Compound & Symmetry & System & Functional & Remark & Result & measured \\
\hline
As$_{3}$Co$_{3}$La & P6$_{3}$/mmc, hexagonal & - & PBE & - & formation energy from the elements -0.39 eV atom⁻¹ & - \\
AsPSiZn & R3m, rhombohedral & biaxial ε$_{∥}$ = -2%, (0001) plane & vdW-DF-cx & - & mean atomic volume 20.2 Å^3/atom & - \\
antimony sulfide & R$\bar{3}$m, rhombohedral & - & PBE+D3(BJ) & - & mean atomic volume 23.7 Å^3/atom & Sb2S3 (Pnma): volume = 24.33 Å³/atom (225 K, diffraction) \\
MoNi$_{4}$ & I4/m, tetragonal & biaxial ε$_{∥}$ = +0.5%, (001) plane & PBE & - & unit-cell edge length a 5.760 Å; cell length c 3.536 Å; mass density 9.362 g/cm³; avg. NN distance r$_{NN}$ 2.536 Å; minimum distance from Ni to its nearest neighbors 2.535 Å; distance from nickel to the furthest atom in its first coordination sphere 2.580 Å & unstrained MoNi4 (β, tetragonal, I4/m): a = 5.683, c = 3.592 Å \\
S$_{3}$SeW$_{2}$ & P$\bar{6}$m2, hexagonal & - & rev-vdW-DF2 & - & mean atomic volume 18.6 Å^3/atom & - \\
Al$_{2}$BaHfO$_{6}$ & P4/mmm, tetragonal & at a pressure of 7.5 GPa & r²SCAN & - & unit-cell edge length a 3.701 Å; cell length c 7.358 Å; mass density 7.673 g/cm³; avg. NN distance r$_{NN}$ 1.974 Å; minimum distance from Ba to its nearest neighbors 2.617 Å; distance from barium to the furthest atom in its first coordination sphere 2.813 Å & - \\
PtS$_{2}$Te$_{2}$Zr & - & two-dimensional crystal & HSE06 & doubtful: the step to a band edge, which was taken from another method's bands, may not hold here & electron affinity 4.40 eV & - \\
AlIn$_{2}$N$_{3}$ & P$\bar{3}$m1, trigonal & - & PBE & - & unit-cell edge length a 3.179 Å; cell length c 7.877 Å; mass density 7.194 g/cm³; avg. NN distance r$_{NN}$ 2.222 Å & - \\
AgCu2Sn & F-43m & - & PET-OMat-S (machine-learned potential) & - & min. optical phonon freq. at Γ (imag. as negative) 91.67 1/cm & - \\
Na2PtO3 & Fddd & -3% biaxial strain in the (001) plane & PBE & - & distance from oxygen to the furthest atom in its first coordination sphere 2.383 Å; (001) out-of-plane strain 1.942 % & - \\
CSiSn$_{2}$ & R3m, rhombohedral & - & r2SCAN+rVV10 & - & mean atomic volume 19.9 Å^3/atom & - \\
NbO$_{5}$Ta & Pm, monoclinic & +2% equibiaxial strain in (001), other strain components zero & PBEsol & doubtful & conduction-band effective mass 0.45 m_0 & - \\
GaSe & - & sheet, +1.2% biaxial strain in its plane & MACE-MPA-0+D3(BJ) (machine-learned potential) & - & min. optical phonon freq. at Γ (imag. as negative) 56.66 1/cm & - \\
Al$_{3}$CoPtRh & P4mm, tetragonal & - & PET-OMat-S (machine-learned potential) & - & C$_{44}$ 100.5 GPa & - \\
Ag$_{3}$Ni$_{3}$Sn$_{2}$ & Pm, monoclinic & - & WC & - & D(E) averaged from about 0.2 eV below to about 0.2 eV above E$_{F}$ 0.497 states/eV per atom & - \\
silver ferrite & R$\bar{3}$m, rhombohedral & - & PBE & - & total magnetic moment per atom 0.26 μB per atom & - \\